Simulation summary

Sn3Pb3Si4Ge2 (space group Cm); HSE; volume per atom 29 Å³/atom
SrLaPdIn (space group #216); GGA-PBEsol; volume per atom 27 Å³/atom
NbGe (space group #194); GGA-PBEsol; volume per atom 18 Å³/atom
MoTi3Si4 (space group #25); GGA-PBEsol; volume per atom 14 Å³/atom
TaNi5 (space group Cmmm); HSE12s; volume per atom 11 Å³/atom
Pd6Ag3AuSn2 (space group #8); GGA-PBEsol; volume per atom 16 Å³/atom
full-Heusler TiFe2Sn; HSEsol; volume per atom 13 Å³/atom [measured: volume 14.01 Å³/atom (diffraction)]
VPt (space group #65); HISS; volume per atom 14 Å³/atom [measured: VPt (P4/mmm): volume 14.08 Å³/atom (diffraction)]
HfTi2GeO8 (space group #44); BEEF-vdW; volume per atom 11 Å³/atom
Sc3ZnAl2 (space group #123), (110)-plane biaxial strain: -3%; HSE; volume per atom 18 Å³/atom
beta-HfMo2O8 (space group C2/c), +1% biaxial strain in the (001) plane; GGA-PBEsol; volume per atom 13 Å³/atom
Al2PSb (space group #26); DFT-LDA; volume per atom 24 Å³/atom
Ti2MoAlN2 (space group #44); HSE; volume per atom 12 Å³/atom
ZrAgInSn (space group #47); GGA-PBEsol; volume per atom 20 Å³/atom
4H-silver (space group #194), (0001)-plane biaxial strain: +2%; EAM (force field); volume per atom 18 Å³/atom [measured: unstrained Ag (P63/mmc): volume 18.04 Å³/atom (diffraction)]
VPd2Zn (space group #123); GGA-PBEsol; volume per atom 14 Å³/atom